According to PBE, Hg substituting for Li in Na2Li2Ba3SrH12 (space group P-4m2) (1 in 4) has a substitution energy of 3.4 eV.

According to PW91, the Ta$_\text{Hf}$ defect (8-fold site) in ordered Hf$_{0.75}$Ti$_{0.25}$O$_{2}$ (space group Fmm2, orthorhombic) (1 in 6) has a largest spin moment on one atom of 0.446 μB.

At the LDA level, a sheet of boron nitride (space group Fmm2, orthorhombic) (5 layers) (remark: doubtful: it includes the strain energy of another functional's geometry) shows a cleavage energy of 0.1 J/m2.

At the PBEsol level, the Cl$_\text{O}$ defect (next to 5 Mg and 1 Zn) in Mg$_{5}$ZnO$_{6}$ (space group C2/m, monoclinic) (1 in 12) (remark: doubtful: it includes the strain energy of another functional's geometry) shows a substitution energy of 6.1 eV.

In experiments on undoped Pb2WO5 (C2/m), the band gap is 3.9 eV (powder, UV/Vis reflectance absorption edge). At the PBEsol level, the Ta$_\text{W}$ defect in Pb$_{2}$WO$_{5}$ (space group C2/m, monoclinic) (1 in 4) shows a calculated widest gap near the Fermi level of 2.806 eV and a calculated gap between filled and empty levels of 0.000 eV.

At the PBEsol level, the (001) surface of MoSi2-type AlAu2 (space group I4/mmm) (13.1 Å film) shows a mean distance to the nearest neighbour of 2.725 Å and a shortest distance between two atoms of 2.685 Å.

According to PBEsol+D3, the Te$_\text{Se}$ defect (next to 3 In) in ordered In$_{0.5}$Ga$_{0.5}$Se (space group R3m, rhombohedral) (1 in 14) (remark: doubtful: it includes the strain energy of another functional's geometry) has a substitution energy of 0.7 eV.

According to PBE, a (001)-oriented AuGa surface (space group Pnma, orthorhombic) (9.7 Å film) has a mean distance to the nearest neighbour of 2.663 Å, a distance between the film's outermost nuclei of 8.702 Å and a shortest distance between two atoms of 2.634 Å.

According to GFN1-xTB (tight binding), ordered Si$_{0.125}$Ge$_{0.875}$ (space group P$\bar{4}$3m, cubic) has a volume of 24 Å³/atom.

At the r2SCAN+D3(BJ)-ATM level, the neutral Li$_\text{i}$ defect in ordered CdS$_{0.2}$Se$_{0.8}$ (space group Imm2, orthorhombic) (30-atom cell) shows a calculated widest gap near the Fermi level of 1.095 eV and a calculated gap between filled and empty levels of 0.000 eV.

At the PBE level, the neutral V$_\text{Ge}$ defect in GeSi$_{4}$C (space group P3m1, trigonal) (24-atom cell, from the pure elements) (remark: doubtful: it includes the strain energy of another functional's geometry) shows a defect formation energy of 3.2 eV.

According to PBEsol, Ta2W4C5N (space group Cm) has an energy of formation of -0.4 eV/atom.